Simulation summary

crystal & symmetry & system & lab value & theory & remark & result \\
\hline
LiSb3O4Cl2 & Amm2, no. 38 & - & - & DFT (PBEsol) & - & minimum optical phonon frequency ω_min at the Γ point (imaginary modes negative) 84.28 cm⁻¹; direction-averaged optical dielectric constant 5.817; long-wavelength refractive index n∞ averaged over polarisation directions 2.412 \\
Pd4Si & Cmmm, no. 65 & - & - & HSE06 hybrid DFT & - & Debye temperature ΘD from the average sound velocity 316.8 K \\
Ca3PI3 & Pmm2, no. 25 & - & - & DFT (PBEsol) & without LO-TO splitting & highest Γ-point phonon frequency 290 cm⁻¹ \\
ZnGeAs2 & R3m & - & - & DFT (PBEsol) & - & DOS within ~0.2 eV of EF 0.159 states/eV per atom; mean magnitude of the group velocity on the Fermi surface 4.843 10⁵ m/s \\
c-BN & - & +3.6% uniaxial strain along [001] & unstrained BN (F-43m): volume = 5.91 Å³/atom (diffraction) & PET-OMAD-S (machine-learned potential) & - & cell volume per atom 6.0 Å³ per atom \\
Cs3RbAuI2Cl & Pm, no. 6 & - & - & SevenNet-l3i5+D3(BJ) (machine-learned potential) & - & bulk elastic modulus 11 GPa \\
tetragonal KN3 & I4/mcm, no. 140 & -3% uniaxial strain along [100], other dimensions held & - & MS1 & - & strain-induced change in total energy 3.540 meV atom⁻¹; uniaxial tensile stress (negative in compression) -1.528 GPa \\
Cd3ZnSe3Te & Cm, no. 8 & - & - & HSE06 hybrid DFT & - & minimum first-shell distance around Se 2.493 Å; maximum first-shell Se–neighbour separation r_max 2.702 Å \\